| compound | symmetry | system | functional | calculated min. direct gap [eV] | expt. |
|---|---|---|---|---|---|
| hexagonal yttrium orthoaluminate | P6₃/mmc, #194 | with r2SCAN cell and atomic positions | B3LYP | 6.18 | - |
| zincblende zinc telluride | - | r2SCAN+rVV10 optimized structure | G0W0@r2SCAN | 2.64 | band gap 2.28 eV (zincblende, 300 K) |
| beta-cadmium tellurite | - | - | HSEsol | 3.90 | - |
| Cs2AgInCl6 double perovskite | Fm-3m | on the r2SCAN+rVV10 structure | DD-r2SCANH with spin-orbit coupling | 3.79 | - |
| Ba2TiGe2O8 | Cmm2 | - | PBE0 | 6.43 | - |
| osmium digermanide | C2/m, #12 | - | HSE06 | 0.87 | - |
| Ga4SnS7 | Pc | on the r2SCAN structure | G0W0@PBE | 3.70 | band gap 3.1 eV (monoclinic) |
| RbPb₂Cl₅ | P2₁/c, #14 | - | HSE06 | 4.76 | band gap 4.83 eV (monoclinic) |
| Pb₇O₄(BO₃)Br₃ | C2/c, #15 | with r2SCAN cell and atomic positions | r2SCANh | 2.93 | - |
| Sr2PbO4-type cadmium orthostannate | - | with r2SCAN cell and atomic positions | G0W0@HSE06 | 2.69 | - |
| NaSc(SeO₃)₂ | Pnma, #62 | - | PBE0 | 6.29 | optical gap 5.5 eV (298 K, UV-vis diffuse reflectance) |
| Rb₂AgVS₄ | Fddd, #70 | r2SCAN+rVV10 optimized structure | G0W0@PBE | 2.87 | - |
| rubidium titanyl arsenate | Pna2₁, #33 | - | HSE06 | 5.02 | - |
| demicheleite-(I) (BiSI) | Pnma | on the r2SCAN+rVV10 structure | G0W0@HSE06 | 2.82 | smallest direct gap 1.63 eV (room-temperature photoluminescence peak) |
| ilmenite-type cobalt(II) titanate | - | lattice parameters and atomic positions from r2SCAN+U | G0W0@r2SCAN+U | 3.29 | - |
| Pb₃BiV₃O₁₂ | Cc, #9 | - | HSEsol | 3.87 | - |